Q: What does MACE-MPA-0 (machine-learned potential) give for triclinic CaGe2O5 (remark: doubtful)?
A: The volume is 12 Å³ per atom.
In experiments on it, the volume is 11.35 Å³/atom (diffraction).

Task: estimate the HSE06 hybrid DFT result for Ag2PbS4Sn [I222].
Answer: volume 24 Å³ per atom

Q: What does r2SCAN meta-GGA give for Ru4AgGa5 [P4/mmm]?
A: The volume is 14 Å³ per atom.

Q: What does EAM (force field) give for Cu8Co [I4/mmm]?
A: The volume is 12 Å³ per atom.

Q: What does r2SCAN meta-GGA give for Nb5W4 [I4/mmm] (biaxial ε_∥ = -1.5%, (001) plane)?
A: The volume is 17 Å³ per atom.

Q: What does r2SCAN meta-GGA give for GaAl4N2P3 [R3m] (+0.8% biaxial strain in the (10-10) plane)?
A: The volume is 16 Å³ per atom.

Task: estimate the r2SCAN meta-GGA result for Pd2CoSn4 [C2/m].
Answer: volume 20 Å³ per atom

Q: What does r2SCAN meta-GGA give for CoGeO3 [Cmcm] (remark: not the ground state)?
A: The volume is 9 Å³ per atom.
Experimentally, CoGeO3 (C2/c) has a volume of 11.11 Å³/atom (diffraction).

Task: estimate the PET-OMat-S (machine-learned potential) result for BeHg4S2Se4Zn [Cm].
Answer: volume 25 Å³ per atom

Q: What does r2SCAN+D3(BJ) give for TiPt2S5Se [Cm] (+1.5% uniaxial strain along [100])?
A: The volume is 20 Å³ per atom.

Q: What does HSE06+D3 give for C2H6Hg [P21/c] (at 0.5 GPa)?
A: The volume is 11 Å³ per atom.

Q: What does HSE06 hybrid DFT give for AgAlCd2S4 [C2]?
A: The volume is 23 Å³ per atom.

Q: What does rev-vdW-DF2 give for CdMgO6Sn4 [Pm] (biaxial ε_∥ = -2%, (001) plane)?
A: The volume is 18 Å³ per atom.

Task: estimate the GGA-PBEsol result for Cd3Hg2S4Te [R3m].
Answer: volume 27 Å³ per atom

Task: estimate the SevenNet-0 (machine-learned potential) result for Al2LaO6Y [Imm2] (at 9 GPa).
Answer: volume 10 Å³ per atom

Task: estimate the DFT-LDA result for GeSi4Sn [P3m1].
Answer: volume 22 Å³ per atom